Computed values

## Ni2SnSe3 in P-3m1
r²SCAN+rVV10 results
bulk modulus: 68 GPa

## Pr3CuSi2 in Pnma
r2SCAN meta-GGA results
bulk modulus: 67 GPa

## orthorhombic Bi2MoO6
r²SCAN+rVV10 results
bulk modulus: 59 GPa

## CdPd3O4 in Pm-3n
r2SCAN meta-GGA results
bulk modulus: 193 GPa

## HfTaSi in I4/mmm
r2SCAN meta-GGA results
bulk modulus: 173 GPa

## BaRh2Si9 in C2/c
DFT (PBEsol) results
bulk modulus: 121 GPa

## Cu2HgSnTe2S2 in P1
r²SCAN+rVV10 results
bulk modulus: 61 GPa

## antimony telluride in C2/m
r²SCAN+D4 results
bulk modulus: 19 GPa
observed: Sb2Te3 (R-3m): bulk modulus 40 GPa (equation of state with B' = 4.0)

## Sc2VTe4 in Cm
r2SCAN meta-GGA results
bulk modulus: 47 GPa

## Ta11WSi24 in C2
DFT (PBEsol) results
bulk modulus: 200 GPa

## HfZr3C2 in R-3m
r²SCAN+rVV10 results
bulk modulus: 141 GPa

## L12 Pt3Ag in Pm-3m
r2SCAN meta-GGA results
bulk modulus: 222 GPa

## HfZr in P-6m2
DFT-LDA results
bulk modulus: 112 GPa

## perovskite terbium scandate
r2SCAN meta-GGA results
bulk modulus: 181 GPa

## Ca3Pd4Si4 in Immm
r2SCAN meta-GGA results
bulk modulus: 95 GPa

## Sc4NiTe in Pnma
r2SCAN meta-GGA results
bulk modulus: 76 GPa

## TiAs4O12 in Pbcn
r2SCAN meta-GGA results
bulk modulus: 19 GPa

## Cu2MnSnTe4 in I-42m
r²SCAN+rVV10 results
bulk modulus: 51 GPa

## strontium aluminum niobate in Fm-3m
r2SCAN meta-GGA results
bulk modulus: 185 GPa

## ditantalum silicide in I4/mcm
r2SCAN meta-GGA results
bulk modulus: 229 GPa

## MgNi3Si2 in C2/m
r2SCAN meta-GGA results
bulk modulus: 148 GPa

## ordered Sn0.5Ge0.5O2 in P-42_1m
r2SCAN meta-GGA results
bulk modulus: 224 GPa

## Ca3Ni4Ge4 in I-43m
r2SCAN meta-GGA results
bulk modulus: 96 GPa

## Sc2Mg4C in R-3m
r2SCAN meta-GGA results
bulk modulus: 52 GPa